Computed values

SrGa4O7 in C2/c, monoclinic by r2SCANh, of the electrons alone, at long wavelengths => birefringence 0.036, refractive index 1.730
Zn2Ga2O5 in R3m, rhombohedral by r²SCAN => lattice thermal conductivity along a at 300 K by the Boltzmann equation in r2SCAN 10.80 W/(m K), lattice thermal conductivity along b at 300 K by the Boltzmann equation in r2SCAN 10.80 W/(m K), lattice thermal conductivity along c at 300 K by the Boltzmann equation in r2SCAN 9.18 W/(m K), free path beyond which half of the heat is carried at 300 K by the Boltzmann equation in r2SCAN 26.4 nm, mean lattice thermal conductivity with one isotope of each element at 300 K by the Boltzmann equation in r2SCAN 10.48 W/(m K), share of the heat-carrying phonons' scattering that is by four-phonon collisions at 300 K by the Boltzmann equation in r2SCAN 7.0 %
InAl3P4 in P-43m, cubic by HSE => formation energy -0.63 eV/atom
Zr3B4 in Immm, orthorhombic by r²SCAN => volume 12.1 Å³/atom
Sr2Cu2ZrS5 in C2/m, monoclinic by DD-r2SCANH with spin-orbit coupling => excess of the least direct gap over the band gap by DD-r2SCANH 0.24 eV
Zn3BeS4 in R3m by r²SCAN => lattice thermal conductivity in its best direction at 300 K by the Boltzmann equation in r2SCAN 19.20 W/(m K)
In2Ti2O7 in C2/m, monoclinic, gap: HSE06, wavelength: 589, thickness: 500 by r2SCAN with independent particles and HSE06's gap, where absorption reaches 1 per μm => photon energy at which absorption reaches 1 per μm 5.00 eV
SrSm2O4 in Fd-3m, cubic by r²SCAN => lattice thermal conductivity along a at 300 K by the Boltzmann equation in r2SCAN 11.65 W/(m K), lattice thermal conductivity along b at 300 K by the Boltzmann equation in r2SCAN 11.65 W/(m K), lattice thermal conductivity along c at 300 K by the Boltzmann equation in r2SCAN 11.65 W/(m K), free path beyond which half of the heat is carried at 300 K by the Boltzmann equation in r2SCAN 136.2 nm, mean lattice thermal conductivity with one isotope of each element at 300 K by the Boltzmann equation in r2SCAN 11.87 W/(m K), share of the heat-carrying phonons' scattering that is by four-phonon collisions at 300 K by the Boltzmann equation in r2SCAN 4.0 %
Sr2Pt2In in C2/c, monoclinic by r²SCAN => ratio of the second-greatest to the greatest of the three principal plasma energies 0.75, share of sunlight that a flat surface absorbs 44 %, transmittance of daylight through a film 10 nm thick 31 %, plasmonic quality −ε1/ε2 at 633 nm 0.17, reflectance at 633 nm 55 %, contrast of the reflectance between polarisations at 633 nm 20 points
TbNi2Si2 in I4/mmm by r²SCAN => density 7.45 g/cm³, energy above competing phases -58 meV/atom, states at Fermi level 0.60 per eV per atom
Nd2BiO2 in I4/mmm, tetragonal by GGA-PBEsol => bulk modulus 69 GPa
InGa2P3 in Cc, monoclinic by r2SCAN+rVV10 => formation energy -0.45 eV/atom
AuInSe2 in Cc, monoclinic by r2SCAN with the gap of HSE06, with independent particles => highest principal refractive index at 1310 nm 2.86
Cu7Zn9 in Pm-3m, cubic by r²SCAN => bulk modulus 131 GPa
HgPb7 in Fm-3m by r²SCAN => magnetic moment 0.00 μB/atom
WO2F in C2/c by Meep, on r2SCAN+U with the gap of HSE06 => wire-grid extinction ratio at 365 nm 4.2 dB, wire-grid transmittance at 365 nm 74 %
Sc3Te4 in I4/mmm, tetragonal by r2SCAN, quasi-harmonic to first order => mean linear thermal expansion at 300 K by r2SCAN 13.3 10⁻⁶/K, mean linear thermal expansion from 300 to 1000 K by r2SCAN 14.0 10⁻⁶/K, mean Grüneisen parameter at 300 K by r2SCAN 1.534, thermal pressure coefficient at 300 K by r2SCAN 2.17 MPa/K
Mg2HgZnSe4 in I-42m by r2SCAN+rVV10 => magnetic moment 0.00 μB/atom
beta-BaZn2As2 in I4/mmm, tetragonal, (103) surface by r2SCAN+rVV10 => surface energy 0.62 J/m2
LaNi2Al3 in Cmcm, orthorhombic by r²SCAN => volume 16.8 Å³/atom [expt.: volume = 17.06 Å³/atom (diffraction)]
Ca3Ni4B4N3 in I4/mmm, tetragonal by r²SCAN => magnetic moment 0.00 μB/atom
AgZn2AlO4 in I-42m, tetragonal, (101) surface by r²SCAN => ionization potential 5.81 eV
Ru2FeSi in Fm-3m, cubic, (110) surface by GGA-PBEsol => surface energy 2.52 J/m2
ScZr3N4 in Cmmm by r²SCAN => calculated band gap 0.00 eV
Ba3V2O8 in R-3m, (10-11) surface by r²SCAN => surface energy 0.66 J/m2
LiPd6Al in P4/mmm, tetragonal by r²SCAN => magnetic moment 0.00 μB/atom
Mn3AlC in Pm-3m, cubic, j: 0.55, double counting: fixed, bands: r2scan, kelvin: 600 by r2SCAN+DMFT at 600 K with J = 0.55 eV and a fixed double counting, paramagnetic, with an assumed rate for phonons => paramagnet's resistivity at 600 K by DMFT 124 μΩ cm
Ba2LaRh in P4/nmm by r2SCAN+rVV10, with independent particles => film's extinction coefficient k at 248 nm 1.57, film's refractive index n at 248 nm 1.08
15R-ZnS by HSE06+D3 => magnetic moment 0.00 μB/atom
Zr2Al3 in Fdd2, orthorhombic by r2SCAN, from the optical spectrum => plasma energy of the free electrons 3.17 eV
IrGeAs in Pmn21 by r²SCAN => rise of the highest Raman-active line for 1% of linear compression 12.2 cm⁻¹
MgIr2 in P63/mmc, hexagonal, (10-13) surface by r²SCAN => surface energy 2.02 J/m2